Calculated properties

* monoclinic Ta5Nb2MoC8 (C2/m, #12): r2SCAN+SOC density of states within about 0.4 eV of the Fermi level 0.320 states/eV per atom
* tetragonal Rb2RuCl4Br2 (I4/mmm, #139), (1 0 0) facet, 14.2 Å thick: HSE06 hybrid DFT net moment 0.22 μB per atom
* hexagonal TaVB4 (P6/mmm, #191), (11-20) facet, 7.6 Å thick: DFT (PBEsol) density of states within about 0.2 eV of the Fermi level 0.317 states/eV per atom
* tetragonal Fe2B: r2SCAN meta-GGA density of states within about 0.4 eV of the Fermi level 0.462 states/eV per atom, spin polarisation near the Fermi level -44.38 %, largest spin moment on one atom 2.496 μB [experiment: ordered moment 1.9 μB (tetragonal CuAl2-type, for Fe)]
* tetragonal Co5NiIn2 (I4/mmm, #139): DFT (PBEsol) energy of formation 0.19 eV per atom
* rhombohedral KLi2As (R-3m, #166), (11-20) facet, 11.0 Å thick: r2SCAN meta-GGA ionization potential 3.73 eV
* tetragonal UPd2Ge2 (I4/mmm, #139), (1 0 0) facet, 6.1 Å thick: DFT (PBEsol) (remark: not the ground state) mean distance to the nearest neighbour 2.556 Å, distance between the film's outermost nuclei 4.602 Å, shortest distance between two atoms 2.414 Å
* In3AlN3As (P3m1), neutral N vacancy (site 3 of 3), 32-atom cell: r2SCAN meta-GGA largest shift of a host atom 0.177 Å
* monoclinic Sn3Si5Ge8 (Pm, #6), Si-site B (site 3 of 5), 1 in every 10 substituted: PET-OMAD-S (machine-learned potential) substitution energy 0.93 eV
* cubic LiNbIrAl (F-43m, #216): r2SCAN+SOC volume 14.5 Å³ per atom
* tetragonal Ni8Al (I4/mmm, #139): HSE06 hybrid DFT (remark: doubtful: it includes the strain energy of another functional's geometry) energy of formation -0.21 eV per atom
* cubic Sr6HfO8 (Fm-3m, #225): DD-RSH-CAM computed band gap 6.53 eV
* monoclinic Cu4Zn2Sn2SeS3Te4 (Cm, #8): r2SCAN meta-GGA volume 24.5 Å³ per atom
* rhombohedral MgCdIn4O8 (R3m, #160), neutral native In interstitial, 28-atom host supercell: HSE06 hybrid DFT computed widest gap near the Fermi level 0.764 eV, computed gap between filled and empty levels 0.000 eV
* tetragonal Ca2MgPt4Sn3 (P-4m2, #115), neutral Sn on the Pt site (site 2 of 3), 30-atom host supercell: HSE06 hybrid DFT density of states within about 0.4 eV of the Fermi level 0.389 states/eV per atom
* trigonal Na2CdSTe (P3m1, #156), (11-20) facet, 11.4 Å thick: HSE06 hybrid DFT ionization potential 5.22 eV
* orthorhombic In4P3Sb (Pmm2, #25): HISS computed widest gap near the Fermi level 0.972 eV, computed gap between filled and empty levels 0.972 eV
* tetragonal RuAl2 (I4/mmm, #139), Al-site Rh, 1 in every 18 substituted: HSE06 hybrid DFT (remark: doubtful: it includes the strain energy of another functional's geometry) substitution energy 0.77 eV
* tetragonal TiNi9Zn2 (P4/mmm, #123), neutral vacant Zn site, 48-atom host supercell: vdW-DF2 (remark: doubtful) net spin moment of the cell 9.768 μB
* trigonal Pb3Ga3Ge2SbO14 (P321, #150), neutral vacant Ga site, pure-element reservoirs, 46-atom supercell: DFT (PBEsol) defect formation energy 8.06 eV
* trigonal Sr3MnNi2O9 (P-3m1, #164): vdW-DF2 (remark: doubtful: it includes the strain energy of another functional's geometry) energy of mixing from SrNiO3 and SrMnO3 in the Pm-3m structure -8.069 meV/atom
* tetragonal Fe4CoGa (P4/mmm, #123), (1 0 1) facet, 10.8 Å thick: HSE06 hybrid DFT (remark: doubtful: it includes the strain energy of another functional's geometry) surface energy 1.79 J/m²
* tetragonal La8Ge5Te (I-4, #82), neutral vacant La site (9-fold site), 28-atom host supercell: r2SCAN meta-GGA density of states within about 0.4 eV of the Fermi level 0.498 states/eV per atom
* Fe4PtNi3 (R3m), (11-20) surface, 3.8 Å film: DFT (PBEsol) mean distance to the nearest neighbour 2.358 Å, distance between the film's outermost nuclei 2.762 Å, shortest distance between two atoms 2.224 Å